DFT results

Compound & Symmetry & Case & Theory & Result & lab value \\
\hline
quadruple perovskite YCu₃Fe₄O₁₂ & Im3̄ & - & DFT-r2SCAN & D_calc 5.98 g/cm³; signed distance to the hull of all other phases (positive above) 11 meV atom⁻¹; atomisation energy per atom 5.01 eV per atom; density of states at the Fermi energy 0.17 per eV per atom & - \\
Nb₅Sb₄ & I4/m & - & DFT-r2SCAN & shear modulus 51 GPa; Young's modulus 131 GPa & - \\
HfMoP & P6̄2m & - & r2SCAN+rVV10 & cell volume per atom 16 A^3/atom & - \\
ZnAlAsS & R3m & - & DFT-r2SCAN & formation energy per atom -0.8 eV per atom & - \\
Sc₂CuSi₃ & Fmmm & - & DFT-r2SCAN & D_calc 4.00 g/cm³; signed distance to the hull of all other phases (positive above) 17 meV atom⁻¹; atomisation energy per atom 4.97 eV per atom; density of states at the Fermi energy 0.29 per eV per atom & - \\
P₄Se₅ & Pna2₁ & - & r2SCAN+D4 & shear modulus 6 GPa; Young's modulus 16 GPa & - \\
NaGaTe₂ & I4/mcm & - & r2SCAN+rVV10 & −ΔE_rxn for O₂ uptake 5.93 eV per molecule; relative mass taken up as O₂ in the first step 0.9 % & - \\
SrNiH₆ & R3̄m & - & DFT-r2SCAN & shear modulus 14 GPa; Young's modulus 37 GPa & - \\
MgBe₂Te₃ & Cc & - & DFT-r2SCAN & formation energy per atom -0.6 eV per atom & - \\
Ca₂AuN & Cmcm & - & DFT-r2SCAN & shear modulus 34 GPa; Young's modulus 86 GPa & - \\
FeTiO3 & P-1 & - & r2SCAN+U & formation energy per atom -2.6 eV per atom & FeTiO3 (trigonal, R-3): formation enthalpy = -1237.6 kJ/mol (298 K) \\
ZrTi2 & P6/mmm & (10-12) surface & DFT-r2SCAN & workfunction 3.7 eV & - \\
Zr₃N₄ & Pnma & - & DFT-HSE06 & computed energy band gap 2.0 eV & band gap = 1.8 eV (optical absorption) \\
tetragonal scheelite BiVO₄ & I4₁/a & - & DFT-r2SCAN & net magnetic moment μ 0.0 μB per atom & - \\
Sr₄Ni₃C₅ & C2/m & - & DFT-r2SCAN & net magnetic moment μ 0.0 μB per atom & - \\
La2Co2O3Se2 & I4/mmm & (103) surface & DFT-r2SCAN & surface energy 0.8 J m-2 & - \\
Li₂Sn(OH)₆ & P2₁/c & - & DFT-r2SCAN & computed energy band gap 4.7 eV & - \\
MgHgZn₂Te₄ & I4̄2m & - & r2SCAN+rVV10 & computed direct band gap 1.46 eV & - \\
antifluorite Li₂S & - & - & DFT-r2SCAN & cell volume per atom 15 A^3/atom & volume = 15.62 Å³/atom (diffraction) \\
NbFeB & P6̄2m & (213̄1) face & DFT-r2SCAN & surface energy 3.3 J m-2 & - \\
NbNi & R-3m & (10-14) surface & DFT-r2SCAN & workfunction 4.3 eV & - \\
Mn₃WO₆ & R3̄ & - & r2SCAN+U+rVV10 & shear modulus 49 GPa; Young's modulus 131 GPa & - \\
AcBi₃S₆ & P2₁/m & - & HSE06 with spin-orbit coupling & ΔEg (smallest vertical gap minus band gap, HSE06 with SOC) 0.13 eV; HSE06 band gap reduction due to spin-orbit coupling 0.68 eV & - \\
Mn₂₃FeO₃₂ & P1̄ & - & r2SCAN+U & D_calc 4.81 g/cm³; signed distance to the hull of all other phases (positive above) 3 meV atom⁻¹ & - \\